Compound & Space group & Case & Method & Result & experimental value \\
\hline
ordered In0.75Ga0.25Sb & P-4m2 & - & HSEsol & calculated smallest direct gap 0.383 eV; hole mass (harmonic mean over directions) 0.057 m_e; shear modulus (Hill average) 26.74 GPa; Young's modulus (Hill average) 68.18 GPa; elastic constant C11 90.70 GPa; elastic constant C12 21.80 GPa & - \\
ordered AlP0.4As0.6 & I-4m2 & - & hybrid DFT (HSE06) & calculated smallest direct gap 2.221 eV; hole mass (harmonic mean over directions) 0.298 m_e & - \\
SrHOI & P6_3mc & at 1.5 GPa & evGW0@PBEsol & calculated smallest direct gap 5.880 eV & - \\
CdIn2GeO6 & R-3 & on the lattice of CdIn2SnO6 & hybrid DFT (HSE06) & calculated smallest direct gap 2.053 eV & - \\
ZnV2O6 & C2 & -1.5% biaxial strain in the (100) plane & hybrid DFT (HSE06) & calculated smallest direct gap 4.066 eV & unstrained ZnV2O6 (C2/m): smallest direct gap 2.6 eV (powder, diffuse reflectance) \\
Sr3GeN3 & R-3 & on the lattice of Ca3GeN3 & hybrid DFT (HSE06) & calculated smallest direct gap 1.360 eV & - \\
ordered Ge0.5Si0.5C & P-6m2 & at 3 GPa & HSE06+D3(BJ) & calculated smallest direct gap 2.300 eV & - \\
InAlWO6 & P-31c & +1% biaxial strain in the (0001) plane & r²SCAN+D3(BJ)-ATM & calculated smallest direct gap 3.242 eV & - \\
Sr2InSbO6 & C2/m & - & GW (G0W0@HSE06) & calculated smallest direct gap 4.367 eV & Sr2InSbO6 (P21/c): optical gap 4.0 eV (roughly, leaving aside a weak absorption at lower energies, at room temperature, by diffuse reflectance, on a powder) \\
KCuCl2 & I-42d & - & DD-RSH-CAM & calculated smallest direct gap 5.303 eV & - \\
GeSi2 & Imm2 & - & r²SCANh & calculated smallest direct gap 1.725 eV & - \\
MgZnCd5Te7 & Cm & at 1 GPa & DFT (r2SCAN) & calculated smallest direct gap 1.504 eV & - \\
ordered NaLi2As0.5Sb0.5 & Pmm2 & - & DFT (r2SCAN) & calculated smallest direct gap 0.982 eV & - \\
BP & P-6m2 & -2% uniaxial strain along [1-100] & GFN1-xTB (tight binding) & calculated smallest direct gap 0.738 eV & BP (F-43m): smallest direct gap 4.25 eV (film, photo- and electroreflectance) \\
AlB3P3As & Pm & - & MN12-SX & calculated smallest direct gap 1.261 eV & - \\
monoclinic HfO2 & - & -2% biaxial strain in the (010) plane & DFT (PBEsol) & calculated smallest direct gap 4.211 eV & unstrained HfO2 (monoclinic, P21/c): smallest direct gap 5.61 eV (powder, 300 K, diffuse reflectance) \\
AlSb & P42/mnm & -1.5% uniaxial strain along [110], other dimensions held & LC-ωPBE & calculated smallest direct gap 5.297 eV; energy relative to the unstrained cell 3.165 meV/atom; uniaxial stress, positive in tension -1.331 GPa & unstrained AlSb (zincblende, F-43m): smallest direct gap 2.22 eV (298 K, electroreflectance) \\
ordered ZnS0.25Se0.25Te0.5 & Cm & +3% uniaxial strain along [010] & r²SCAN+SOC & calculated smallest direct gap 0.598 eV & - \\
ordered Cd0.25Zn0.75O & P-4m2 & - & hybrid DFT (HSE06) & calculated smallest direct gap 1.627 eV & Cd0.25Zn0.75O (alloy, P63mc): band gap 2.46 eV (film, near-band-edge luminescence) \\
InAlSe2 & R3m & - & TASK & calculated smallest direct gap 2.476 eV & - \\
In5N2PAs2 & Cm & - & HISS+SOC & calculated smallest direct gap 0.301 eV; hole mass (harmonic mean over directions) 0.086 m_e & - \\
Mg2SeTe & I-42d & +0.75% biaxial strain in the (100) plane & HSE03 & calculated smallest direct gap 3.012 eV & - \\
Ge5Si & P3m1 & +1.6% uniaxial strain along [0001], other dimensions held & DFT (PBEsol) & calculated smallest direct gap 0.165 eV & - \\
tetragonal scheelite BiVO4 & - & +2% biaxial strain in the (001) plane & DFT-LDA & calculated smallest direct gap 2.158 eV & - \\
ZnGa4P4S & R3m & +1.5% biaxial strain in the (11-20) plane & PBEsol+U & calculated smallest direct gap 1.323 eV & - \\
CuHg2InS4 & Cm & on the lattice of CuHg2InSe4 & hybrid DFT (HSE06) & calculated smallest direct gap 0.438 eV & - \\
BaGa2S2Se2 & Cccm & - & DFT (r2SCAN) & calculated smallest direct gap 2.664 eV & - \\
Al2BAs3 & P3m1 & +1% biaxial strain in the (0001) plane & B3PW91 & calculated smallest direct gap 1.537 eV & - \\
ordered Cd0.5Zn0.5Se0.75Te0.25 & Pm & - & LAK & calculated smallest direct gap 1.500 eV & - \\
Pb2HgSSe2 & P3m1 & - & WC & calculated smallest direct gap 0.523 eV & - \\
Tl2Ga2Se3Te & R3m & - & SCAN+rVV10 & calculated smallest direct gap 0.289 eV & - \\
MgAl2SnO6 & P-3m1 & - & r²SCAN+rVV10 & calculated smallest direct gap 0.595 eV & - \\